First-principles data

| Crystal | Symmetry | Case | expt. | Method | Remark | Result |
|---|---|---|---|---|---|---|
| Bi2K | Fd-3m | neutral bismuth interstitial (Bi_i), 24 atoms/cell | - | DFT (PBE) | doubtful: the k-mesh, or the interpolation on it, may be too coarse | electronic DOS in a window of about ±0.4 eV centered on the Fermi energy 0.411 states/eV per atom |
| Ni3PtCo3Fe | P-4m2 | copper incorporated on the cobalt sublattice (Cu_Co) (next to 4 Co, 4 Ni and 4 Pt), 1 out of 12 | - | DFT (PBEsol) | - | electronic DOS in a window of about ±0.4 eV centered on the Fermi energy 1.095 states/eV per atom; spin polarization near E_F -54.34 %; total magnetic moment per cell 38.19 μB; maximum local spin moment 2.671 μB |
| germanium (Ge) | P-3m1 | neutral single vacancy (V_Ge), 36 atoms per supercell, pure elements as reference | Ge (Fd-3m): vacancy formation energy = 192.9 kJ/mol | SevenNet-l3i5 (machine-learned potential) | - | formation energy E_f 1.50 eV |
| B2 TiZn | Pm-3m | (110) surface, 4.4 Å film | - | WC | doubtful: it includes the strain energy of another functional's geometry | surface energy σ 1.94 J m⁻² |
| Ti2N2O | Cc | (010) surface, 5.2 Å film | - | MACE-MPA-0 (machine-learned potential) | - | surface energy σ 1.33 J m⁻² |
| ordered W0.5Mo0.5 | C2/m | neutral vacancy on the tungsten sublattice (V_W) (next to 2 Mo and 6 W), 24 atoms/cell | - | DFT (r2SCAN) | - | electronic DOS in a window of about ±0.4 eV centered on the Fermi energy 0.539 states/eV per atom |
| BiInCa4 | P4mm | scandium incorporated on the calcium sublattice (Sc_Ca) (next to 1 Bi, 8 Ca and 4 In), 1 out of 16 | - | PET-MAD-S 1.6 (machine-learned potential) | - | substitution energy E_sub 0.97 eV |
| BiSnSbTe4 | R3m | 2D slab, 2L | - | DFT-LDA | - | ionisation energy 4.94 eV |
| ordered Sn0.125Ge0.25Si0.625 | P3m1 | - | - | DFT (r2SCAN) | - | electronic DOS in a window of about ±0.4 eV centered on the Fermi energy 0.089 states/eV per atom |
| WHfN2 | P-6m2 | - | - | DFT-LDA | - | volume 10.6 Å^3/atom |
| L11 CuNi | R-3m | (10-10)-oriented surface, 4.3-Å-thick slab | - | AM05 | - | net spin moment 0.22 μ_B/atom |
| rock-salt LaSe | Fm-3m | (001) surface, 9.2 Å film | - | DFT (PBEsol) | doubtful: it includes the strain energy of another functional's geometry | surface energy σ 0.58 J m⁻² |
| Mo2TiSi6 | C222 | neutral vacancy on the titanium sublattice (V_Ti), 36 atoms/cell | - | r²SCAN+SOC | - | electronic DOS in a window of about ±0.4 eV centered on the Fermi energy 0.272 states/eV per atom |
| GeAsSe | Pnna | 2D slab, 1L nanosheet | - | DFT-LDA | doubtful: it includes the strain energy of another functional's geometry | ΔE_f -0.05 eV per atom |
| TiZrBa2O6 | Pmm2 | indium incorporated on the titanium sublattice (In_Ti), 1 out of 4 | - | DFT (PBE) | doubtful: it includes the strain energy of another functional's geometry | substitution energy E_sub 6.57 eV |
| ZnMg3Si4N8 | P1 | - | - | optB88-vdW | - | hole effective mass m_h* harmonically averaged over directions 1.194 mₑ |
| TiZrHf2O8 | Cmm2 | (0 1 0)-oriented surface, 3.4-Å-thick slab | - | DFT (PBE) | - | average nearest-neighbor distance 1.992 angstrom; film thickness t from the outermost nuclear positions 2.527 angstrom; separation of the closest pair of atoms 1.887 angstrom |
| tetragonal rutile vanadium dioxide | - | (0 0 1)-oriented surface, 4.3-Å-thick slab | - | DFT (PBE) | - | average nearest-neighbor distance 1.808 angstrom; film thickness t from the outermost nuclear positions 2.756 angstrom; separation of the closest pair of atoms 1.797 angstrom |
| Hg2TeSe | P-4m2 | - | - | PBE+D4 | doubtful | Hill-averaged shear modulus G_H 9.17 GPa; modulus of elasticity (Hill average) 25.70 GPa; ν (Hill average) 0.402; longitudinal sound speed in the polycrystalline material 2.685 km s⁻¹; polycrystalline transverse sound velocity 1.089 km s⁻¹; θ_D from the mean sound velocity 114.9 K |
| SnGeSi | P3m1 | - | - | LAK | - | electronic DOS in a window of about ±0.4 eV centered on the Fermi energy 0.028 states/eV per atom |
| Ga2InAs3 | Cm | - | - | DFT-LDA | - | volume 23.9 Å^3/atom |
| Nb2Al | P63/mmc | - | - | BLYP | - | electronic DOS in a window of about ±0.4 eV centered on the Fermi energy 0.736 states/eV per atom |
| TlBPAs | R3m | germanium incorporated on the arsenic sublattice (Ge_As), with 14.3% germanium | - | DFT (PBEsol) | - | electronic DOS in a window of about ±0.4 eV centered on the Fermi energy 0.179 states/eV per atom |
| baddeleyite-type titanium dioxide | P21/c | (0 0 1)-oriented surface, 7.4-Å-thick slab | TiO2 (rutile, P42/mnm): mean surface energy = 2.2 J/m² (surface enthalpy) | MACE-MPA-0 (machine-learned potential) | - | surface energy σ 0.43 J m⁻² |
| SiGeN2O | P21 | fluorine incorporated on the oxygen sublattice (F_O), with 16.7% fluorine | - | DFT (PBEsol) | - | total magnetic moment per cell 1 μB |
| α-germanium selenide | - | 2D slab, 1L nanosheet | GeSe (Pnma): electron affinity = 4.27 eV (ionisation energy less the band gap) | DFT-LDA | - | electron affinity χ 3.90 eV |
| Ti2NbN3 | I4/mmm | - | - | PET-MAD-S 1.6 (machine-learned potential) | - | Hill-averaged shear modulus G_H 121.2 GPa; modulus of elasticity (Hill average) 315.8 GPa; elastic constant C11 427.5 GPa; elastic constant C12 253.0 GPa; elastic constant C13 115.5 GPa; elastic constant C33 579.7 GPa |
| InAl3Sc6N10 | Amm2 | - | - | DFT (r2SCAN) | - | CBM effective mass 0.30 mₑ |
| chalcopyrite silver aluminum selenide | I-42d | (1 1 0)-oriented surface, 10.4-Å-thick slab | - | DFT (PBEsol) | - | electron affinity χ 4.15 eV |
| WTe2 | - | sheet | - | RPBE | - | ionisation energy 4.57 eV |
| Al2In2As3Sb | Pm | - | - | DFT (r2SCAN) | doubtful: it includes the strain energy of another functional's geometry | ΔE_f -0.40 eV per atom |
| ordered Zr0.5Ti0.5Se2 | P2/m | 2D slab, 2L | - | DFT (PBE) | doubtful | electronic DOS in a window of about ±0.2 eV centered on the Fermi energy 0.168 states/eV per atom |